Calculated properties

formula	symmetry	case	theory	remark	volume [Å³ per atom]	lab value
hcp aluminium	-	+1.6% [0001] uniaxial strain	DFT-LDA	doubtful: the k-mesh, or the interpolation on it, may be too coarse	16	unstrained Al (Fm-3m): volume = 16.41 Å³/atom (diffraction)
Cd6S2SeTe3	P3m1, No. 156	-	Stillinger-Weber (force field)	-	30	-
MgGeZnSe3	P3m1, No. 156	at 0.5 GPa	HSE	-	20	-
Cr2Ta4C3	P3m1, No. 156	-	GGA-PBEsol	-	12	-
InSb (indium monoantimonide)	Pmna, No. 53	+3% [001] uniaxial strain	GGA-PBEsol	-	28	unstrained InSb (F-43m): volume = 33.98 Å³/atom (diffraction)
CsIBr6	P-1	started as P-1	r²SCAN	-	40	-
SnPtRhSc	I-4m2, No. 119	+3% equibiaxial strain in (110)	r²SCAN	-	18	-
BiTh	Imma, No. 74	-	MACE-MPA-0 (machine-learned potential)	-	30	-
Al5AuMoNb	Pmm2, No. 25	-	HSE	-	16	-
C12H10P2Te2	P1, No. 1	-	rVV10	doubtful: it relaxed to a cell whose proportions differ from the given one's by over 8%	13	-
PbCa3Se4	I4/mmm, No. 139	-	HSE	-	27	-
C6H6N2O4S	Cc, No. 9	-	r2SCAN+D3(BJ)	-	10	volume = 10.65 Å³/atom (291 K, diffraction)
N-diniobium pentoxide	-	-	PET-OMat-S (machine-learned potential)	-	15	Nb2O5 (C2/c): volume = 11.91 Å³/atom (diffraction)
GaIr2Ti	I4/mmm, No. 139	-3% [001] uniaxial strain	r²SCAN	-	14	-
SnTi2Se6	C2/m, No. 12	-	r2SCAN+rVV10	-	24	-
BiCdIn3	P21/m, No. 11	-	MACE-MPA-0 (machine-learned potential)	doubtful	28	-